How well do first-principles methods describe C16H10 (P21/c)?

Volume. Experiment gives 10.64 Å³/atom (100 K, diffraction). Calculations give 10.23 Å³/atom with r2SCAN+rVV10.